SnO2 (tin(IV) oxide) in #1 by r²SCAN => volume 27.4 Å³ per atom [measured: SnO2 (P42/mnm): volume = 11.91 Å³/atom (diffraction)]
Mo2WRh5 in #38 by r2SCAN+SOC => volume 14.3 Å³ per atom
orthorhombic tridymite (SiO2) in C2221, -1% uniaxial strain along [001] by HSE => volume 15.3 Å³ per atom [measured: unstrained SiO2 (C2221): volume = 15.08 Å³/atom (diffraction)]
Ga2Al3As5 in #119 by DFT-LDA => volume 22.3 Å³ per atom
Ba2LaSbO6 in #148 by revTPSS => volume 16.2 Å³ per atom
EuP2O4I in #123 by GGA-PBEsol => volume 14.7 Å³ per atom
Mg2CdZn3Te6 in #156 by r²SCAN => volume 25.3 Å³ per atom
LaSbO4 (lanthanum orthoantimonate) in #88 by SevenNet-l3i5 (machine-learned potential) => volume 14.6 Å³ per atom
TeSe2 in #166, +1.5% [1-100] uniaxial strain by DFT-LDA => volume 26.1 Å³ per atom
ZnSnSe in #156 by GGA-PBEsol => volume 21.8 Å³ per atom
Ga2Te5 (digallium pentatelluride) in #87, +2.25% [100] uniaxial strain by DFT-LDA => volume 29.7 Å³ per atom
Pb2SeTe in #25 by SCAN => volume 32.2 Å³ per atom
FrRbTiCl6 in F-43m by PET-MAD-S 1.6 (machine-learned potential) => volume 29.4 Å³ per atom
CoAsS in P213 by r²SCAN => volume 14.3 Å³ per atom [measured: CoAsS (Pca21): volume = 14.51 Å³/atom (diffraction)]
HfIrCu in Cmcm by vdW-DF3-opt1 => volume 15.8 Å³ per atom
In5P2Sb3 in #44 by GGA-PBEsol => volume 30.6 Å³ per atom
Ag2HgGeSe4 in #121 by HSE => volume 23.1 Å³ per atom
Rb2CdF2I2 in #139, -1.5% isotropic strain within the (001) plane by GGA-PBEsol => volume 27.4 Å³ per atom
TaMo3 in #71 by PET-OMat-S (machine-learned potential) => volume 16.3 Å³ per atom
Hf2Pt2ZnHg in #12 by SevenNet-l3i5 (machine-learned potential) => volume 18.2 Å³ per atom
CoPdNi4 in #10 by PET-OMat-S (machine-learned potential) => volume 11.6 Å³ per atom
CuCdScS3 in #8 by HISS => volume 22.5 Å³ per atom
Ra2LaBiO6 in C2/m by r²SCAN => volume 17.6 Å³ per atom
Na4H2O2BrCl in #6, -1% [010] uniaxial strain by PET-OMat-S (machine-learned potential) => volume 16.6 Å³ per atom